Calculated properties

When alpha-CsCl (space group Pm-3m) (at 1.5 GPa) is calculated with PBEsol, the mean atomic volume is 31.5 Å³ per atom. As measured, CsCl (Pm-3m) at ambient pressure has a volume of 34.84 Å³/atom (diffraction).
When Pb3STe2 (space group I4/mmm) (+1.2% [001] uniaxial strain) is calculated with PET-MAD-S 1.6 (machine-learned potential), the mean atomic volume is 32.7 Å³ per atom.
We ran PBE on rock salt lanthanum arsenide (space group Fm-3m) (at a pressure of 2 GPa) and found that its mean atomic volume is 28.9 Å³ per atom. In experiments on LaAs (Fm-3m) at ambient pressure, the volume is 28.72 Å³/atom (diffraction).
When Zr4TiN5 (space group R-3m) is calculated with LDA, the mean atomic volume is 11.2 Å³ per atom.
We ran PBEsol on Fe2PtNi (space group Pmmm) and found that its mean atomic volume is 12.2 Å³ per atom.
When SnMoS2Se2 (space group P2/m) is calculated with rev-vdW-DF2, the mean atomic volume is 22.1 Å³ per atom.
When TiSiO4 (titanium orthosilicate) (space group P2) is calculated with PBE, the mean atomic volume is 16.7 Å³ per atom.
We ran PET-MAD-S 1.6 (machine-learned potential) on Pd8Pb3Si (space group P-6m2) (at a pressure of 12 GPa) and found that its mean atomic volume is 15.9 Å³ per atom.
We ran PBE+D3(BJ) on Ga3As2Sb (space group P3m1) and found that its mean atomic volume is 25.0 Å³ per atom.
When Sn3SiC2 (space group P3m1) (+1.2% biaxial strain in the (0001) plane) is calculated with rVV10, the mean atomic volume is 20.2 Å³ per atom.
We ran Tersoff (force field) on GeSi11 (space group C2) and found that its mean atomic volume is 20.2 Å³ per atom.
We ran PBE on HfZrO4 (HZO) (space group Pc) and found that its mean atomic volume is 11.5 Å³ per atom.
When InAlAsP (space group Pm) is calculated with PBE, the mean atomic volume is 24.8 Å³ per atom.
When GaBN2 (space group R3m) (at a pressure of 10 GPa) is calculated with MS2, the mean atomic volume is 8.5 Å³ per atom.
We ran PBEsol on Sn2SiGe3 (space group P3m1) (+1% biaxial strain parallel to (0001)) and found that its mean atomic volume is 26.4 Å³ per atom.
We ran r²SCAN on TiMoC (space group R3m) and found that its mean atomic volume is 12.7 Å³ per atom.